rhombohedral magnesium titanate (R32, No. 155) by r2SCAN+U -> net spin moment 0.00 μB per atom
LiBe2B (Fm-3m) by PBE -> net spin moment 0.00 μB per atom
cubic sodium antimony disulfide (Fd3̄m, No. 227) by r²SCAN -> net spin moment 0.00 μB per atom
monoclinic Cr₃PbSe₆Tl (C2, No. 5) by r²SCAN -> net spin moment 0.82 μB per atom
rhombohedral Br₆RbRhSn (R3, No. 146) by vdW-DF-cx -> net spin moment 0.00 μB per atom
cubic technetium trioxide (Pm3̄m, No. 221) by r²SCAN -> net spin moment 0.00 μB per atom
triclinic BaFeLaO₆Pb (P1̄, No. 2) by r2SCAN+U -> net spin moment 0.00 μB per atom
KPbF3 (P213) by r²SCAN -> net spin moment 0.00 μB per atom
Sr2Sb (P-62m) by r²SCAN -> net spin moment 0.33 μB per atom
rhombohedral Cl₆K₃Lu (R3, No. 146) by PBE -> net spin moment 0.00 μB per atom
orthorhombic Co₃P₂Tc (Pmn2₁, No. 31) by r2SCAN+rVV10 -> net spin moment 0.65 μB per atom
tetragonal Br₂Cl₄Rb₂Te (I4/m, No. 87) by HSEsol -> net spin moment 0.00 μB per atom
CsCo(SeO4)2 (P-3) by r2SCAN+U (remark: the magnetic order is undecided) -> net spin moment 0.33 μB per atom
tetragonal Au₂CeSi₂ (I4/mmm, No. 139) by PBE -> net spin moment 0.00 μB per atom
monoclinic Mn₂U (C2/m, No. 12) by r²SCAN -> net spin moment 0.00 μB per atom
orthorhombic O₄OsRb₂ (Amm2, No. 38) by r²SCAN -> net spin moment 0.00 μB per atom
tetragonal MnN₂Zn (I4̄2d, No. 122) by r²SCAN -> net spin moment 0.75 μB per atom
orthorhombic PbS₄Sc₂ (Pnma, No. 62) by r²SCAN -> net spin moment 0.00 μB per atom
tetragonal AuCr₂Pt (P4/mmm, No. 123) by PBE -> net spin moment 0.00 μB per atom
orthorhombic rubidium metaphosphate (Pbcm, No. 57) by r²SCAN -> net spin moment 0.00 μB per atom
AgLa4BiO4 (Cmmm) by PBE -> net spin moment 0.00 μB per atom
Ti2TcOs (Fm-3m) by r²SCAN -> net spin moment 0.00 μB per atom
inverse perovskite OPbSr₃ by r²SCAN -> net spin moment 0.00 μB per atom
K2LiLuF6 (Fm-3m) by r2SCAN+rVV10 -> net spin moment 0.00 μB per atom
tetragonal Ca₂H₅Ir (P4/nmm, No. 129) by r²SCAN -> net spin moment 0.00 μB per atom
orthorhombic barium monoferrite (Ama2, No. 40) by PBE+U -> net spin moment 0.00 μB per atom
cubic sodium ferrite (Fd3̄m, No. 227) by r2SCAN+U -> net spin moment 0.00 μB per atom [lab value: NaFeO2 (R-3m): saturation moment per atom = 1.25 μB (in a saturating field, pulsed-field magnetization to 25 T)]
orthorhombic K₂LiLuP₂ (Ibam, No. 72) by HSEsol -> net spin moment 0.00 μB per atom
Sc2Ni3Si (P63/mmc) by r²SCAN -> net spin moment 0.00 μB per atom
orthorhombic GdGeRu (Pnma, No. 62) by r²SCAN -> net spin moment 2.44 μB per atom
tetragonal Li₅NS (I4₁md, No. 109) by r2SCAN+rVV10 -> net spin moment 0.00 μB per atom
orthorhombic AsBiPdRb₂ (Ama2, No. 40) by r²SCAN -> net spin moment 0.00 μB per atom